Formula; Space group; Case; Functional; Remark; Result; experimental value
orthorhombic Ga4CuAu; #31; keeping the AuAgGa4 lattice; GGA-PBEsol; -; "mean nearest-neighbour (NN) spacing 2.640 Å; average distance from the Cu site to its 9 nearest neighbors 2.704 Å"; -
rhombohedral VTiO3; #161; (10-10) in-plane biaxial strain of +2%; GGA-PBE; -; "maximum local spin moment 1.841 Bohr magnetons; strain energy per atom 7.587 meV atom⁻¹; half-trace of the in-plane stress tensor (compression negative) 6.111 GPa"; -
hexagonal lanthanum aluminium oxide; #194; -; r²SCAN; -; V/N 13.5 Å3/atom; LaAlO3 (Pm-3m): volume = 11.11 Å³/atom (diffraction)
tetragonal CuAgF2; #123; -; GGA-PBE; doubtful; D(E) averaged from about 0.2 eV below to about 0.2 eV above E_F 0.419 states/eV per atom; -
tetragonal Ru2YP2; #139; -; GGA-PBE; -; out-of-plane (c-axis) ρλ product 11.74 10⁻¹⁶ Ω m²; -
cubic Cu2Ni; #225; -; GGA-PBEsol; -; "aggregate compressional wave velocity V_P 4.353 km/s; transverse sound velocity v_t of the polycrystalline aggregate 1.020 km/s; elastic-constant Debye temperature T_D 147.0 K"; -
trigonal SnSi5C6; #156; -; GFN1-xTB (tight binding); -; "transverse sound velocity v_t of the polycrystalline aggregate 5.598 km/s; elastic-constant Debye temperature T_D 816.8 K"; -
cubic RhMn3N; #221; -; GGA-PBE; -; lowest ω_opt(Γ) (< 0 if imaginary) -107.0 cm-1; -
trigonal AlInAsSb; #156; -; PET-MAD-S 1.6 (machine-learned potential); -; formation energy from the elements -0.34 eV/atom; -
trigonal AlScLi2O4; #164; -; GGA-PBE; without LO-TO splitting; highest-frequency Γ mode without LO–TO splitting 926 cm-1; -
monoclinic SnGeO2; #8; -; PBE0@PBE; -; calculated E_g (direct) 3.429 eV; -
tetragonal Hf2LaNaO6; #121; -; GGA-PBEsol; -; "unit cell dimension a 5.632 Å; cell length c 8.236 Å; density 7.815 g/cm³; mean nearest-neighbour (NN) spacing 2.155 Å; minimum first-shell distance around O 2.059 Å; maximum first-shell O–neighbour separation r_max 2.063 Å"; -
Mn2FePd; P4/mmm; -; GGA-PBEsol; -; V/N 12.5 Å3/atom; -
HfTiO4; P21; -; GGA-PBEsol; -; "unit cell dimension a 4.837 Å; length of lattice vector b 4.935 Å; cell length c 5.085 Å; density 7.944 g/cm³; mean nearest-neighbour (NN) spacing 1.959 Å; angle between the a and c axes of the conventional cell 90.08 degrees"; HfTiO4 (Pbcn): density = 7.21 g/cm³
m-lithium zirconium oxide; -; (001) in-plane biaxial strain of -0.5%; GGA-PBE; -; "unit cell dimension a 5.427 Å; length of lattice vector b 9.030 Å; cell length c 5.454 Å; density 4.117 g/cm³; mean nearest-neighbour (NN) spacing 2.080 Å; minimum first-shell distance around Li 2.054 Å"; "Li2ZrO3 (C2/c): a = 5.422, b = 9.022, c = 5.419 Å (neutron powder diffraction, on the paper's own axes); unstrained Li2ZrO3 (C2/c): density = 4.15 g/cm³"
cubic dicopper selenide; #224; -; GW (G0W0 from LDA); -; calculated E_g (direct) 2.593 eV; Cu2Se (fluorite, Fm-3m): band gap = 1.2 eV (300 K, direct, uncertain)
β-trisilicon tetranitride; -; (10-10) in-plane biaxial strain of +1%; GFN1-xTB (tight binding); -; V/N 11.5 Å3/atom; unstrained Si3N4 (P63/m): volume = 10.40 Å³/atom (295 K, diffraction)
rhombohedral PbBaH6; #166; under 12 GPa; GGA-PBE; doubtful; D(E) averaged from about 0.2 eV below to about 0.2 eV above E_F 0.011 states/eV per atom; -
hexagonal AlB7N8; #187; under 1 GPa; PBE+D3; -; calculated E_gap 2.48 eV; -
HfTaSi4; Amm2; -; GGA-PBE; doubtful: it includes the strain energy of another functional's geometry; formation energy from the elements -0.40 eV/atom; -
orthorhombic Zn7S3Se2Te2; #44; -; SevenNet-l3i5 (machine-learned potential); -; formation energy from the elements -0.66 eV/atom; -
zinc-blende gallium bismide; -; -; GGA-PBEsol; -; compression modulus 42 GPa; -
trigonal AlGa2NAs2; #156; -; PBE+D3; -; D(E) averaged from about 0.2 eV below to about 0.2 eV above E_F 0.104 states/eV per atom; -
moly disulfide; -; 2D slab; LDA; -; electron affinity 4.31 eV; -
calcio-olivine (calcium orthosilicate); -; -; MACE-MPA-0 (machine-learned potential); -; V/N 14.2 Å3/atom; volume = 13.81 Å³/atom (diffraction)
rhombohedral SbAlP2; #160; -; GGA-PBE; -; formation energy from the elements -0.09 eV/atom; -
orthorhombic Pt5Pd4Fe2Mn; #25; -; WC; -; "D(E) averaged from about 0.4 eV below to about 0.4 eV above E_F 0.881 states/eV per atom; spin polarization P close to the Fermi level -19.48 %; maximum local spin moment 3.743 Bohr magnetons"; -
cotunnite-type barium diiodide; -; (001) in-plane biaxial strain of +4.5%; GGA-PBE; -; V/N 46.8 Å3/atom; unstrained BaI2 (Pnma): volume = 42.18 Å³/atom (diffraction)
orthorhombic Sn4SSeTe2; #25; -; GGA-PBE; -; formation energy from the elements -0.33 eV/atom; -
trigonal AlInN2; #156; [0001] axis strained uniaxially by +0.5%; GGA-PBEsol; -; avg. transverse strain ε_T -0.127 %; -
trigonal Pb3Ag2; #164; -; PET-OMat-S (machine-learned potential); -; "isotropic shear modulus μ (Hill approximation) 7.77 GPa; Hill-averaged Young's modulus 22.02 GPa; elastic stiffness constant C11 54.42 GPa; elastic stiffness constant C12 41.07 GPa; elastic stiffness constant C13 37.13 GPa; elastic stiffness constant C33 61.09 GPa"; -
WV3N4; P-3m1; -; PET-MAD-S 1.6 (machine-learned potential); -; V/N 9.0 Å3/atom; -